Calculated properties

crystal & space group & method & enthalpy of formation [eV atom⁻¹] & expt. \\
\hline
O16PbSi4Th3 & #115 & r2SCAN+rVV10 & -3.21 & - \\
In2O10Te2Zn & #113 & HSE06+D3 & -1.33 & - \\
Ca6TeO6(O2)3 & R-3 & r²SCAN & -2.30 & - \\
BaCu2 & #191 & GGA-PBE & -0.04 & - \\
pyrite P2Pt & - & HSE06+D3 & -0.89 & - \\
Br4CdClCs3 & #140 & r2SCAN+rVV10 & -1.79 & - \\
KBaPt & Cmcm & GGA-PBE & -0.43 & - \\
InAlS3 & Pnma & r2SCAN+rVV10 & -1.01 & - \\
Ge3PtTh & #107 & r2SCAN+rVV10 & -0.62 & - \\
Mo2MnB4 & Immm & r²SCAN & -0.38 & - \\
Cu3O2Tl & #164 & r2SCAN+rVV10 & -0.51 & - \\
high-temperature tetragonal NbO5P & - & r²SCAN & -2.66 & - \\
B2S2Se & #109 & r2SCAN+rVV10 & -0.36 & - \\
Al3IrO6 & #146 & r²SCAN & -2.56 & - \\
Al3GaO6 & #146 & r²SCAN & -3.00 & - \\
Lu3SbS6 & R3 & r2SCAN+rVV10 & -1.78 & - \\
Pd6SiAs2 & P-62m & r²SCAN & -0.51 & - \\
AuSiTh & #187 & r2SCAN+rVV10 & -0.84 & - \\
CeOs3ReZr & #164 & GGA-PBE & -0.26 & - \\
Mo2N & I41/amd & r2SCAN+rVV10 & -0.37 & formation enthalpy -69.61 kJ/mol (powder, 298 K, combustion calorimetry) \\
FOSc & #61 & r2SCAN+rVV10 & -4.13 & - \\
Ti2NbMoCu2 & Pmma & r²SCAN & -0.12 & - \\
LaIrP & I41md & GGA-PBE & -1.19 & - \\
CaIr3P2 & #74 & r²SCAN & -0.72 & - \\